BaSrAu₄Ag₂Zn₄ (space group C2/m) by DFT-PBEsol -> softest optical mode frequency at q = 0 (negative if unstable) 39.30 1/cm
Ra₂LaBiO₆ (space group R3̄) by optB88-vdW -> ΔH_f -2.64 eV per atom
Y₂Fe₄Si₃Ge (space group Amm2), -2.4% biaxial strain in the (001) plane by DFT-PBEsol -> calculated bandgap energy 0.00 eV
Ca₂MgAl₆C₆ (space group P3̄1m) by PET-MAD-S 1.6 (machine-learned potential) -> ΔH_f -0.31 eV per atom
Al₃PAsSb (space group C222₁) by AM05 -> calculated bandgap energy 1.19 eV
Fe₂In₃ (space group P3̄m1) by HSEsol -> softest optical mode frequency at q = 0 (negative if unstable) -223.4 1/cm
Sc₃AuZn₃Si₂ (space group P6̄2m) by hybrid DFT (HSE06) (remark: doubtful: it includes the strain energy of another functional's geometry) -> ΔH_f -0.73 eV per atom
LiTl₄Br₃I₂ (space group C2/m) by hybrid DFT (HSE06) (remark: without LO-TO splitting) -> top zone-centre optical mode 444 1/cm
TiIrBi (space group F4̄3m), on the lattice of TiCoBi by DFT (r2SCAN) -> nearest-neighbor distance averaged over all atoms 2.593 Å, ⟨d_NN⟩ (Ir site, 8-fold coordination) 2.593 Å
Ga₃NPSb (space group P3m1), +1.5% shear strain between [0001] and [11-20] by DFT-PBEsol (remark: without LO-TO splitting) -> top zone-centre optical mode 558 1/cm
Ga₂AlSb₃ (space group Cm) by r2SCAN+SOC (remark: doubtful: it includes the strain energy of another functional's geometry) -> ΔH_f -0.24 eV per atom
Mg2Zn2TeS3 (space group Cm) by DFT-PBEsol -> calculated bandgap energy 1.11 eV
Si₅C (space group P6̄m2), -3% uniaxial strain along [1-100] by MEAM (force field) -> cell volume per atom 16.4 Å^3/atom
Rb₂Na₂ZrS₃Se (space group P1) by vdW-DF3-opt1 -> ΔH_f -1.39 eV per atom
EuC₂ (space group I4/mmm), +2% biaxial strain in the (001) plane by DFT-PBEsol -> cell volume per atom 16.1 Å^3/atom; vs experiment: unstrained EuC2 (C2/c): volume = 18.70 Å³/atom (298 K, diffraction)
Zn₂HfSnO₆ (space group R3) by r2SCAN+D3(BJ)-ATM -> maximum zone-centre vibrational frequency of the computational cell 664.1 1/cm, ΔE_mix vs. R3̄ ZnSnO₃ and R3̄ ZnHfO₃ 20.08 meV per atom
Na8SeS3 (space group Pm-3m) by DFT-PBEsol -> average electronic part of the relative permittivity 3.659, mean κ_lat (T = 300 K) 3.528 W m⁻¹ K⁻¹, mean phonon thermal conductivity κ_ph at room temperature, excluding phonon-isotope scattering 3.546 W m⁻¹ K⁻¹, mean long-wavelength refractive index 1.913, Δn (n_e − n_o) 0.000
Fr2CuAgTiS4 (space group C222) by DFT (r2SCAN) -> softest optical mode frequency at q = 0 (negative if unstable) 21.32 1/cm, average electronic part of the relative permittivity 4.884, mean long-wavelength refractive index 2.210
LaPdCu2 (space group R3m) by hybrid DFT (HSE06) (remark: without LO-TO splitting) -> top zone-centre optical mode 201 1/cm
Cu₂ZnGeS₂Se₂ (space group Fmm2) by DFT-PBEsol -> ΔH_f -0.41 eV per atom
Mg₃Hf₃NiPd₅ (space group Cmm2), at 8 GPa by DFT (r2SCAN) -> unit cell dimension a 4.499 Å, lattice parameter b 13.51 Å, ρ 10.36 g/cm3, nearest-neighbor distance averaged over all atoms 2.687 Å, shortest Mg–neighbor distance in the first coordination shell 2.701 Å, volumetric strain -6.074 %
La₅Ag (space group P4/mmm) by vdW-DF-cx -> cell volume per atom 31.2 Å^3/atom
Al4NPAs2 (space group P-4m2) by PET-OMAD-S (machine-learned potential) -> cell volume per atom 18.4 Å^3/atom
Sc₃Tl₂InSe₆ (space group C2/m) by PET-MAD-S 1.6 (machine-learned potential) -> Hill-averaged shear modulus G_H 27.95 GPa, Young's modulus (Voigt–Reuss–Hill average) 69.33 GPa, Poisson's ratio (Voigt–Reuss–Hill average) 0.240, longitudinal wave velocity of the polycrystalline aggregate 3.682 km s⁻¹, transverse acoustic velocity v_T in polycrystalline form 2.153 km s⁻¹, Debye temperature from elastic constants 240.0 K